KCo2Se2 in #139, at 1.5 GPa | LDA | average DOS within approximately ±0.2 eV of the Fermi level 0.829 states/eV per atom | degree of spin polarisation around EF 32.45 % | max. atomic spin moment ms 0.802 μ_B; vs expt.: KCo2Se2 (I4/mmm) at ambient pressure: ordered moment 0.6 μB (for Co, powder neutron diffraction)